formula & space group & method & optical birefringence & refractive index & measured \\
\hline
Ca2CuFeO3Se & P4/nmm & PBEsol+U, on the structure from r²SCAN, of the electrons alone, at long wavelengths & 0.181 & 2.659 & - \\
orthorhombic lanthanum scandate & Pnma, No. 62 & HSE06, of the electrons alone, at long wavelengths & 0.039 & 2.074 & LaScO3 (Pnma): refractive index 2.11 (film, ellipsometry at 400 nm) \\
rutile-type zirconia & - & r²SCAN, of the electrons alone, at long wavelengths & 0.130 & 2.161 & ZrO2 (phase not stated): size of the birefringence 0.07, refractive index 2.19 (average index) \\
rhombohedral PaGaMn2O6 & R3, No. 146 & HSE06, on the structure from r²SCAN, of the electrons alone, at long wavelengths & 0.067 & 2.076 & - \\
monoclinic TiZnGd2O6 & P2_1/c, No. 14 & HSE06, on the structure from r²SCAN+U, of the electrons alone, at long wavelengths & 0.043 & 2.148 & - \\
cubic Ga5Sc3O12 & Ia-3d, No. 230 & r²SCAN, of the electrons alone, at long wavelengths & 0.000 & 2.046 & - \\
monoclinic ZnMg2Te3 & Cc, No. 9 & HSEsol, of the electrons alone, at long wavelengths & 0.009 & 2.396 & - \\
rhombohedral cadmium cyanamide (CdCN2) & R-3m, No. 166 & HSEsol, of the electrons alone, at long wavelengths & 0.635 & 2.014 & - \\